Computed values

When InPO4 (Pnma, No. 62) is calculated with r²SCAN, the root-mean-square displacement of oxygen atoms along a at 298 K is 0.092 Å, the rms displacement of O along the b axis at 298 K is 0.085 Å and the rms thermal displacement of O atoms parallel to c at 298 K is 0.092 Å.

We ran r²SCAN on ilmenite-type LiNbO3 (R-3, No. 148) (remark: without LO-TO splitting) and found that its maximum zone-center phonon frequency (no LO-TO splitting) is 789 cm⁻¹. When it is measured, the highest zone-centre phonon is 738 cm⁻¹ (powder, Raman scattering).

We ran r²SCAN on FeV2Se4 (Cm, No. 8) and found that its root-mean-square displacement of selenium atoms along a at 298 K is 0.085 Å, its rms displacement of Se along the b axis at 298 K is 0.083 Å and its rms thermal displacement of Se atoms parallel to c at 298 K is 0.081 Å.

When Li2CoW2O8 (P-1) (at 300 K) is calculated with r2SCAN+U, the median mean free path Λ of thermal energy carriers is 26 nm, the median phonon group velocity (heat-carrying modes) is 2.8 km/s and the median heat-carrier lifetime is 8.8 ps.

When Pb3TiO5 (P21) is calculated with r²SCAN, the C11 is 50.7 GPa, the C12 is 17.5 GPa, the C13 is 6.8 GPa, the C22 is 41.8 GPa, the C23 is 12.2 GPa and the C33 is 62.0 GPa.

We ran HSE06 + spin-orbit coupling on electrons in SrPtGe3 (I4mm) and found that its thermopower S with 1e+18 carriers/cm³ at 600 K is -6 uV/K, its thermopower S with 1e+19 carriers/cm³ at 600 K is -6 uV/K, its thermopower S with 1e+20 carriers/cm³ at 600 K is -6 uV/K and its thermopower S with 1e+21 carriers/cm³ at 600 K is -7 uV/K.

When GeSbTe3 (R3m) is calculated with PBEsol + spin-orbit coupling, the energy of the highest-frequency phonon mode is 22 meV.

When BaSrPdO3 (C2/m) is calculated with r²SCAN, the phonon free energy Fph(50 K) is 44 meV atom⁻¹, the phonon free energy Fph(100 K) is 41 meV atom⁻¹, the phonon free energy Fph(200 K) is 26 meV atom⁻¹, the phonon free energy Fph(298 K) is 2 meV atom⁻¹, the phonon free energy Fph(600 K) is -114 meV atom⁻¹ and the phonon free energy Fph(1000 K) is -325 meV atom⁻¹.

We ran r²SCAN on BaTe2 (I4/mcm, No. 140) and found that its Fröhlich binding energy for holes is 15 meV and its electron Fröhlich polaron binding energy is 16 meV.

When ZnP3O9 (Cc, No. 9) is calculated with r²SCAN, the root-mean-square displacement of Zn along one axis at 298 K is 0.099 Å, the root-mean-square displacement of P along one axis at 298 K is 0.091 Å and the root-mean-square displacement of O along one axis at 298 K is 0.121 Å.

We ran r²SCAN on Fe3Ge (Pm-3m, No. 221) and found that its root-mean-square displacement of Fe along one axis at 298 K is 0.070 Å and its root-mean-square displacement of Ge along one axis at 298 K is 0.068 Å.

When In3O2F5 (Pnma) (at 600 K) is calculated with r²SCAN, the intragranular κ_lat along the a axis (grain size 100 nm) is 2.2 W m⁻¹ K⁻¹, the lattice thermal conductivity κL of an individual 100 nm crystallite along the b axis is 1.5 W m⁻¹ K⁻¹ and the lattice thermal conductivity along the c axis within a single 100 nm grain is 1.7 W m⁻¹ K⁻¹.

We ran r²SCAN on Ba3MgSi2O8 (P-3) and found that its rms thermal displacement of O atoms parallel to c at 298 K is 0.108 Å and its rms vibrational amplitude of oxygen in a direction perpendicular to c at 298 K is 0.114 Å.

When LuAu4 (I4/m, No. 87) is calculated with r²SCAN, the intrinsic resistivity at 300 K is 11 μΩ·cm.

We ran r²SCAN on BaPd(SeO3)2 (C2/c, No. 15) and found that its highest lattice vibrational frequency is 845 cm⁻¹, its average phonon frequency is 332 cm⁻¹, its Debye temperature from the first moment of the phonon density of states is 636 K, its largest phonon DOS gap is 96 cm⁻¹, its ZPE is 61.7 meV atom⁻¹ and its cV(298 K) is 0.389 J/g·K.

When Cs2IrTe3O12 (C2/m, No. 12) (T/K = 600) is calculated with r²SCAN, the intragranular κ_lat along the a axis (grain size 100 nm) is 1.4 W m⁻¹ K⁻¹, the lattice thermal conductivity κL of an individual 100 nm crystallite along the b axis is 1.6 W m⁻¹ K⁻¹ and the lattice thermal conductivity along the c axis within a single 100 nm grain is 1.5 W m⁻¹ K⁻¹.